Calculated properties

1. Ag2TeI4 (I4/m): DFT-r2SCAN atomic volume 37 Å3/atom
2. wurtzite cadmium(II) sulfide, ε_[1-100] = +1%, uniaxial: PET-OMat-S (machine-learned potential) atomic volume 26 Å3/atom [experimental value: unstrained CdS (P63mc): volume 25.12 Å³/atom (diffraction)]